Q: What does DFT (LDA) give for HfPtSe<sub>4</sub> in P2/m, #10 (under 8 GPa pressure) (remark: doubtful)?
A: The density of states within about 0.2 eV of the Fermi level is 0.128 states/eV per atom.

Q: What does SCAN give for VPtNi in Imm2, #44 (+1% [100] uniaxial strain)?
A: The density of states within about 0.2 eV of the Fermi level is 0.741 states/eV per atom and the mean Fermi velocity is 3.684 10⁵ m/s.

Q: What does DFT-PBEsol give for Ag<sub>2</sub>CuSn in Pmn2<sub>1</sub>, #31 ((001) biaxial strain, ε<sub>∥</sub> = -3.6%, ε<sub>⊥</sub> = 0)?
A: The density of states within about 0.2 eV of the Fermi level is 0.240 states/eV per atom, the energy relative to the unstrained cell is 37.97 meV/atom and the mean in-plane stress, positive in tension is -10.77 GPa.

Q: What does vdW-DF2 give for PdNb<sub>2</sub>S<sub>3</sub>Se<sub>3</sub> in Cm, #8 (-1.6% [010] uniaxial strain)?
A: The density of states within about 0.2 eV of the Fermi level is 0.139 states/eV per atom, the energy relative to the unstrained cell is 2.371 meV/atom and the uniaxial stress, positive in tension is -2.095 GPa.

Q: What does WC give for NbN in Fm-3m, #225?
A: The density of states within about 0.2 eV of the Fermi level is 0.436 states/eV per atom and the mean Fermi velocity is 8.936 10⁵ m/s.

Task: estimate the PW91 result for ε-TaN in P-62m, #189.
Answer: density of states within about 0.2 eV of the Fermi level 0.095 states/eV per atom

Task: estimate the DFT-PBEsol result for Ba2CuTeSe6 in I4/m (at 1.5 GPa).
Answer: density of states within about 0.2 eV of the Fermi level 0.244 states/eV per atom

Task: estimate the rev-vdW-DF2 result for Pd<sub>2</sub>GeSi in Pmc2<sub>1</sub>, #26 ((001) biaxial strain, ε<sub>∥</sub> = +3%, ε<sub>⊥</sub> = 0).
Answer: density of states within about 0.2 eV of the Fermi level 0.279 states/eV per atom

Q: What does DFT (r2SCAN) give for Sr<sub>2</sub>LaTaAs<sub>4</sub> in C2/m, #12 (+0.5% [010] uniaxial strain)?
A: The density of states within about 0.2 eV of the Fermi level is 0.152 states/eV per atom.

Task: estimate the DFT-PBE result for NbAlB<sub>4</sub> in Pmmm, #47 (under biaxial strain of -1.2% in the (100) plane).
Answer: density of states within about 0.2 eV of the Fermi level 0.218 states/eV per atom, energy relative to the unstrained cell 4.556 meV/atom and mean in-plane stress, positive in tension -6.960 GPa

Task: estimate the DFT-PBEsol result for Mn<sub>2</sub>Fe<sub>3</sub> in Fmmm, #69 (+2.4% [010] uniaxial strain).
Answer: density of states within about 0.2 eV of the Fermi level 1.321 states/eV per atom, spin polarisation near the Fermi level 48.82 %, largest spin moment on one atom 2.244 μB, energy relative to the unstrained cell 5.369 meV/atom and uniaxial stress, positive in tension 6.714 GPa

Task: estimate the DFT-PBEsol result for Ni3Fe in I4/mmm (+2.4% biaxial strain in the (001) plane, other dimensions held).
Answer: density of states within about 0.2 eV of the Fermi level 1.027 states/eV per atom, mean Fermi velocity 2.365 10⁵ m/s, spin polarisation near the Fermi level -68.05 %, largest spin moment on one atom 2.810 μB, energy relative to the unstrained cell 16.65 meV/atom and mean in-plane stress, positive in tension 10.13 GPa
As measured, unstrained Ni3Fe (Pm-3m) has an ordered moment of 2.97 μB (for Fe, neutron diffraction).

Q: What does PBE+D4 give for HgIn in R-3m, #166 ((0001) biaxial strain, ε<sub>∥</sub> = -2.25%, ε<sub>⊥</sub> = 0)?
A: The density of states within about 0.2 eV of the Fermi level is 0.424 states/eV per atom and the mean Fermi velocity is 12.40 10⁵ m/s.

Task: estimate the SCAN result for ThPt<sub>2</sub>Si<sub>2</sub> in P4/nmm, #129 (under biaxial strain of -1% in the (001) plane).
Answer: density of states within about 0.2 eV of the Fermi level 0.322 states/eV per atom

Q: What does DFT (LDA) give for Co<sub>2</sub>Au<sub>3</sub>In<sub>3</sub> in P3m1, #156 (-3% [0001] uniaxial strain)?
A: The density of states within about 0.2 eV of the Fermi level is 0.513 states/eV per atom, the spin polarisation near the Fermi level is -25.36 %, the largest spin moment on one atom is 1.595 μB and the uniaxial stress, positive in tension is -1.087 GPa.

Task: estimate the DFT (r2SCAN) result for NbTiMoN<sub>3</sub> in Amm2, #38 (under biaxial strain of +0.8% in the (001) plane).
Answer: density of states within about 0.2 eV of the Fermi level 0.089 states/eV per atom, energy relative to the unstrained cell 2.921 meV/atom and mean in-plane stress, positive in tension 6.091 GPa

Task: estimate the DFT-PBE result for Ru<sub>3</sub>Ir in Pmm2, #25.
Answer: density of states within about 0.2 eV of the Fermi level 0.856 states/eV per atom

Task: estimate the optB88-vdW result for Co<sub>2</sub>GaAl in P4/mmm, #123 (under biaxial strain of -0.8% in the (100) plane).
Answer: density of states within about 0.2 eV of the Fermi level 0.535 states/eV per atom, mean Fermi velocity 2.500 10⁵ m/s, energy relative to the unstrained cell 0.659 meV/atom and mean in-plane stress, positive in tension -1.411 GPa

Q: What does PBE+D3(BJ) give for WNbO<sub>4</sub> in P-6m2, #187 (under biaxial strain of -2% in the (0001) plane)?
A: The density of states within about 0.2 eV of the Fermi level is 0.436 states/eV per atom and the mean in-plane stress, positive in tension is -13.23 GPa.

Task: estimate the DFT (LDA) result for Ta<sub>3</sub>W<sub>2</sub>Al<sub>5</sub> in P4/mmm, #123.
Answer: density of states within about 0.2 eV of the Fermi level 0.567 states/eV per atom

Q: What does WC give for bcc Ag?
A: The density of states within about 0.2 eV of the Fermi level is 0.279 states/eV per atom and the mean Fermi velocity is 13.76 10⁵ m/s.

Q: What does r2SCAN+SOC give for LaTiAl4 in P6/mmm (+4.5% uniaxial strain along [11-20])?
A: The density of states within about 0.2 eV of the Fermi level is 0.639 states/eV per atom, the energy relative to the unstrained cell is 17.14 meV/atom and the uniaxial stress, positive in tension is 5.866 GPa.

Task: estimate the DFT-PBE result for Fe<sub>2</sub>Ge in P6<sub>3</sub>/mmc, #194.
Answer: density of states within about 0.2 eV of the Fermi level 0.950 states/eV per atom, spin polarisation near the Fermi level -36.36 % and largest spin moment on one atom 2.303 μB

Task: estimate the DFT (r2SCAN) result for Ta3Cr3Ga2 in Pmm2 (remark: doubtful).
Answer: density of states within about 0.2 eV of the Fermi level 0.696 states/eV per atom, spin polarisation near the Fermi level 0.46 % and largest spin moment on one atom 2.192 μB

Q: What does DFT-PBEsol give for CoCu in Cmmm, #65 (under 5 GPa pressure)?
A: The density of states within about 0.2 eV of the Fermi level is 0.969 states/eV per atom, the mean Fermi velocity is 3.336 10⁵ m/s, the spin polarisation near the Fermi level is -66.59 % and the largest spin moment on one atom is 1.665 μB.

Task: estimate the rSCAN result for Fe<sub>4</sub>Co in R-3m, #166 (under biaxial strain of -2.4% in the (0001) plane) (remark: doubtful).
Answer: density of states within about 0.2 eV of the Fermi level 1.506 states/eV per atom

Task: estimate the vdW-DF-cx result for TaIr<sub>3</sub> in Pm-3m, #221 (with the lattice vectors of FeIr<sub>3</sub>).
Answer: density of states within about 0.2 eV of the Fermi level 0.321 states/eV per atom, mean Fermi velocity 6.850 10⁵ m/s, shear modulus (Hill average) 293.8 GPa, Young's modulus (Hill average) 741.2 GPa, elastic constant C11 791.3 GPa and elastic constant C12 381.6 GPa

Q: What does DFT (LDA) give for WVS3Se in P3m1?
A: The density of states within about 0.2 eV of the Fermi level is 0.467 states/eV per atom, the spin polarisation near the Fermi level is -9.57 % and the largest spin moment on one atom is 0.388 μB.

Q: What does DFT (r2SCAN) give for Cr2HF in P-4m2 (at 3 GPa) (remark: not the ground state)?
A: The density of states within about 0.2 eV of the Fermi level is 0.709 states/eV per atom, the mean Fermi velocity is 2.019 10⁵ m/s, the spin polarisation near the Fermi level is 59.13 % and the largest spin moment on one atom is 2.751 μB.

Task: estimate the DFT (r2SCAN) result for Zr<sub>2</sub>TiPtSi<sub>4</sub> in Pm, #6 (under biaxial strain of -1% in the (001) plane) (remark: doubtful: the average over energy may be far from the value at the Fermi level itself, and can even change the other way).
Answer: density of states within about 0.2 eV of the Fermi level 0.417 states/eV per atom

Q: What does DFT-PBEsol give for Pt<sub>3</sub>NiAl<sub>4</sub> in R3, #146 (under biaxial strain of +1.2% in the (0001) plane) (remark: doubtful)?
A: The density of states within about 0.2 eV of the Fermi level is 0.197 states/eV per atom.

Q: What does RPBE give for CeCu3GaAl in P2/m (remark: doubtful)?
A: The density of states within about 0.2 eV of the Fermi level is 0.903 states/eV per atom.